Computed values

r2SCAN+U+rVV10 run on CuMgTeSe3O10 (P-1) finished: calculated band gap = 2.18 eV
PBEsol run on NaSc5Ir4Au2 (P4/mmm) finished: density = 11.25 g/cm³, energy above competing phases = 32 meV/atom, states at Fermi level = 0.25 per eV per atom
r2SCAN+rVV10 run on Hg4CdTeSe4 (I-4m2) finished: elongation of the equilibrium shape = 1, flatness of the equilibrium shape = 1.26, share of the equilibrium shape on its main form of face = 27 %, mean surface energy of the equilibrium shape = 0.29 J/m², formation energy of a 5 nm particle = -0.235 eV per atom, sphericity of the equilibrium shape = 0.92
r²SCAN run on quicklime (P4/mmm) finished: volume = 14.7 Å³/atom; vs measured: CaO (Fm-3m): volume = 13.91 Å³/atom (diffraction)